First-principles data

When Ag3Sb2 (Ibam) is calculated with MACE-MPA-0 (machine-learned potential), the enthalpy of formation is 0.10 eV per atom.

We ran optB88-vdW on trigonal SrScAg2Ga2 (P-3m1) and found that its enthalpy of formation is -0.48 eV per atom.

When monoclinic CaGeCl4 (C2/m) is calculated with r2SCAN+rVV10, the enthalpy of formation is -1.81 eV per atom.

When monoclinic Rh6NiCu (C2/m) is calculated with DFT-LDA (remark: doubtful: it includes the strain energy of another functional's geometry), the enthalpy of formation is 0.07 eV per atom.

When tetragonal YMnTiSn2 (I-4m2) is calculated with DFT-LDA (remark: doubtful: it includes the strain energy of another functional's geometry), the enthalpy of formation is -0.28 eV per atom.

We ran rSCAN on RbTlSc2S4 (P-6m2) (remark: doubtful: it includes the strain energy of another functional's geometry) and found that its enthalpy of formation is -1.81 eV per atom.

We ran r2SCAN meta-GGA on tetragonal MgGe2 (I4/mmm) and found that its enthalpy of formation is 0.16 eV per atom.

We ran r2SCAN meta-GGA on Ag2HgGeSe2Te2 (P1) (P1 order with 50% unlike pairs) (remark: doubtful: it includes the strain energy of another functional's geometry) and found that its enthalpy of formation is -0.11 eV per atom.

When orthorhombic Zn2PtO4 (Cmmm) is calculated with r2SCAN meta-GGA, the enthalpy of formation is -1.17 eV per atom.

When trigonal ordered In0.125Ga0.375Al0.5Se (P3m1) is calculated with r2SCAN+D4 (remark: doubtful: it includes the strain energy of another functional's geometry), the enthalpy of formation is -0.75 eV per atom.

When orthorhombic PdAu5Cu4 (Cmmm) is calculated with PET-OMat-S (machine-learned potential), the enthalpy of formation is -0.09 eV per atom.

We ran HSE06 hybrid DFT on B2 IrGa (remark: doubtful: it includes the strain energy of another functional's geometry) and found that its enthalpy of formation is -0.59 eV per atom. When IrGa (Pm-3m) is measured, the formation enthalpy is -86.6 kJ/mol (298 K, direct synthesis calorimetry).

We ran SG4 on monoclinic CuAgSi4P6 (Cm) and found that its enthalpy of formation is -0.15 eV per atom.

When orthorhombic Ba2CaAs2 (Ibam) is calculated with HSE06 hybrid DFT, the enthalpy of formation is -1.28 eV per atom.

When trigonal Zr3S3Se2Te (P3m1) is calculated with MACE-MPA-0 (machine-learned potential) (remark: doubtful: it includes the strain energy of another functional's geometry), the enthalpy of formation is -1.35 eV per atom.

When orthorhombic CaOsN3 (Cmcm) is calculated with OFR2 (remark: doubtful: it includes the strain energy of another functional's geometry), the enthalpy of formation is -0.20 eV per atom.